Calculated properties

| Compound | Symmetry | System | Theory | Remark | Result | expt. |
|---|---|---|---|---|---|---|
| InGa$_{6}$As$_{7}$ | R3m, #160 | -0.8% (11$\bar{2}$0) biaxial strain | PBEsol | - | mean atomic volume 23.2 Å3/atom | - |
| Al2O3 | R3m | +1.5% biaxial strain in the (0001) plane, other dimensions held | PBEsol | without LO-TO splitting | highest-frequency Γ mode without LO–TO splitting 780 cm^-1 | unstrained Al2O3 (corundum, R-3c): highest zone-centre phonon 751 cm⁻¹ (ceramic, Raman backscattering) |
| monoclinic Sr2RuSnO6 | C2/m | +1% biaxial strain in the (100) plane | LDA | - | DOS near E$_{F}$ (about ±0.2 eV) 0.499 states/eV per atom; spin polarization near E$_{F}$ -96.83 %; largest local spin magnetic moment μ$_{spin}$ 1.317 μB | - |
| HfSSe | P$\bar{3}$m1, #164 | pressurized to 2 GPa | LDA | - | mean atomic volume 21.0 Å3/atom | - |
| Ag$_{2}$TiWO$_{6}$ | R3, #146 | - | PBE | - | ΔE$_{f}$ -1.74 eV/atom | - |
| In$_{5}$Sb$_{3}$As$_{2}$ | I$\bar{4}$m2, #119 | -2.25% (001) biaxial strain | r²SCAN+SOC | doubtful | strain-induced change in total energy 7.320 meV atom⁻¹ | - |
| wurtzite aluminium phosphide | - | sheared by +2.25% between the [11$\bar{2}$0] and [0001] axes | MACE-MPA-0 (machine-learned potential) | - | strain-induced change in total energy 1.196 meV atom⁻¹; shearing stress 0.818 GPa | - |
| Na2LiF3 | P-3m1 | +1% biaxial strain in the (0001) plane | RPBE | - | mean atomic volume 12.5 Å3/atom | - |